Within DFT-PBE, ordered TiSi<sub>0.5</sub>Ge<sub>1.5</sub> in C222, orthorhombic is found to have a formation energy from the elements of -0.42 eV/atom.
Within DFT (r2SCAN), LiPdGa2 in Fm-3m is found to have a cell parameter a of 6.108 Å, a crystallographic density D<sub>x</sub> of 7.369 g/cm3, an average nearest-neighbour interatomic distance of 2.645 Å, a minimum first-shell distance around Pd of 2.645 Å and a longest Pd–neighbour distance in the first coordination sphere of 2.645 Å. Experiment gives it a = 6.055 Å (diffraction).
Within PBE+D3, NaCl-type SrO (at 5 GPa) (remark: doubtful) is found to have a cell volume per atom of 16.3 Å³ per atom. In experiments on SrO (Fm-3m) at ambient pressure, the volume is 14.99 Å³/atom (diffraction).
hexagonal Ni<sub>2</sub>In was studied in DFT (r2SCAN), where its crystallographic density D<sub>x</sub> equals 9.418 g/cm3, its average nearest-neighbour interatomic distance equals 2.508 Å, its cell parameter a equals 4.268 Å, its lattice parameter c equals 5.190 Å and its avg. NN distance at the In site (11 neighbors) equals 2.663 Å. When it is measured, a = 4.19, c = 5.16 Å (B8_2).
YScO<sub>3</sub> in P2/m, monoclinic (+1% biaxial strain in the (001) plane) was studied in DFT-PBE, where its cell volume per atom equals 12.7 Å³ per atom.
Within rev-vdW-DF2, ordered MoSe<sub>0.5</sub>Te<sub>1.5</sub> in P-6m2, hexagonal (-3% biaxial strain in the (0001) plane) is found to have a cell parameter a of 3.371 Å, a lattice parameter c of 28.04 Å, a crystallographic density D<sub>x</sub> of 7.866 g/cm3, an average nearest-neighbour interatomic distance of 2.654 Å, a minimum first-shell distance around Mo of 2.546 Å and a longest Mo–neighbour distance in the first coordination sphere of 2.714 Å.
ordered AlSb<sub>0.8</sub>As<sub>0.2</sub> in I-4, tetragonal was studied in DFT (r2SCAN), where its bulk modulus K equals 59 GPa.
ordered SnTe<sub>0.5</sub>S<sub>0.5</sub> in P4/mmm, tetragonal (on the lattice of Pb2TeS) was studied in DFT (LDA), where its lowest optical-branch frequency at the BZ center (negative for an imaginary mode) equals -120.9 cm-1.